Calculated properties

Q: What does DFT (PBEsol) give for α-SnS (biaxially strained by +3% in the (001) plane)?
A: The total energy per atom referenced to zero strain is 6.520 meV per atom and the avg. in-plane stress (+ = tension) is 1.443 GPa.

Q: What does HSE06+D3(BJ) give for Ti2PtS4Se2 in P3m1?
A: The atomic volume is 18.9 Å³/atom.

Q: What does HSE06 hybrid DFT give for trigonal AgNi2InSb in P3m1 (cell parameters taken from CoNi2InSb)?
A: The computed energy band gap is 0.00 eV.

Q: What does rev-vdW-DF2 give for rhombohedral ZrTeHBr in R3m?
A: The atomic volume is 21.0 Å³/atom.

Task: estimate the HSE06 hybrid DFT result for trigonal V2TiSiC4 in P3m1 (cell parameters taken from Ta2TiSiC4).
Answer: lowest zone-center optical phonon frequency (negative if imaginary) 112.0 cm^-1

Task: estimate the GFN1-xTB (tight binding) result for tetragonal ZrTi4C5 in I4/m.
Answer: atomic volume 10.2 Å³/atom

Q: What does DFT-LDA give for triclinic AgAlCl3Br in P1 (cell parameters taken from AgGaCl3Br)?
A: The computed energy band gap is 3.08 eV.

Task: estimate the r2SCAN meta-GGA result for HfSn2O6 in P-31m (+2.4% uniaxial strain along [0001], other dimensions held) (remark: without LO-TO splitting).
Answer: highest phonon wavenumber at q = 0 (without LO–TO splitting) 701 cm^-1

Task: estimate the DFT (PBEsol) result for LuNbO4 in F-43m.
Answer: formation enthalpy -2.98 eV atom⁻¹

Task: estimate the BLYP result for tetragonal LiO in P4_2/mmc (cell parameters taken from AgO).
Answer: near-Fermi-level density of states (DOS, window half-width ≈ 0.2 eV) 1.429 states/eV per atom, mean Fermi speed 2.023 10⁵ m/s, orientationally averaged unscreened plasma frequency 3.834 eV, basal-plane Drude plasma energy ħω_p 2.689 eV, ω_p ∥ c 5.445 eV and orientationally averaged ρλ figure of merit 10.00 10⁻¹⁶ Ω m²

Task: estimate the DFT (PBEsol) result for orthorhombic YSc2InN4 in Cmmm.
Answer: lowest zone-center optical phonon frequency (negative if imaginary) 115.0 cm^-1

Q: What does HSEsol give for hexagonal SrBaNI in P-6m2?
A: The computed energy band gap is 2.46 eV.

Q: What does DFT (PBEsol) give for PtMn in P4/mmm (+1.6% uniaxial strain along [001], other dimensions held) (remark: doubtful: the run may have ended in a false, metastable or unconverged electronic or spin state)?
A: The near-Fermi-level density of states (DOS, window half-width ≈ 0.4 eV) is 0.623 states/eV per atom, the ω_max(Γ) of the simulation cell is 224.6 cm^-1 and the max. atomic spin moment m_s is 3.541 μ_B.
In the lab, unstrained PtMn (P4/mmm) shows an ordered moment of 4.3 μB (for Mn, neutron diffraction).

Task: estimate the DFT (PBEsol) result for trigonal SnGe7Pb4 in P3m1.
Answer: elastic modulus C44 17.47 GPa, Poisson's ratio (Hill) 0.317, longitudinal sound velocity v_l (polycrystalline) 3.219 km s⁻¹, transverse elastic wave velocity in the polycrystal 1.666 km s⁻¹ and θ_D^el 179.9 K

Q: What does optB88-vdW give for W2Nb in Cmcm?
A: The near-Fermi-level density of states (DOS, window half-width ≈ 0.2 eV) is 0.426 states/eV per atom.

Q: What does HSE06 hybrid DFT give for monoclinic Ba2Cu2Cd2S5 in C2/m (+2% strain applied along the [001] axis)?
A: The computed energy band gap is 2.19 eV.
In experiments on unstrained Ba2Cu2Cd2S5 (C2/m), the band gap is 2.21 eV (UV-vis diffuse reflectance).

Task: estimate the AM05 result for trigonal InAl3N2As2 in P3m1 (+1% (11-20) biaxial strain, out-of-plane dimension fixed).
Answer: computed energy band gap 0.00 eV

Task: estimate the DFT (PBEsol) result for cubic HfCu4Pt in F-43m.
Answer: Poisson's ratio (Hill) 0.328, longitudinal sound velocity v_l (polycrystalline) 4.726 km s⁻¹, transverse elastic wave velocity in the polycrystal 2.392 km s⁻¹ and θ_D^el 339.0 K

Q: What does DFT (PBEsol) give for orthorhombic MgPb2Sn2Te5 in Imm2?
A: The formation enthalpy is -0.42 eV atom⁻¹.

Task: estimate the HSE06 hybrid DFT result for triclinic Mg2V2O7 (+0.8% strain applied along the [100] axis).
Answer: computed energy band gap 4.30 eV

Task: estimate the BLYP result for alpha-Ga2O3 in R-3c (biaxially strained by -3.6% in the (10-10) plane).
Answer: computed minimum direct energy gap 2.197 eV
Measurements on unstrained Ga2O3 (α (corundum), R-3c) find a smallest direct gap of 5.3 eV.

Q: What does r2SCAN meta-GGA give for rhombohedral Ga3Al2AsSb4 in R3m?
A: The near-Fermi-level density of states (DOS, window half-width ≈ 0.2 eV) is 0.029 states/eV per atom.

Q: What does WC give for CsRbSrSe2O8 in R3m?
A: The formation enthalpy is -1.42 eV atom⁻¹.

Q: What does WC give for hexagonal LaAg2Al3 in P6/mmm?
A: The near-Fermi-level density of states (DOS, window half-width ≈ 0.2 eV) is 0.312 states/eV per atom.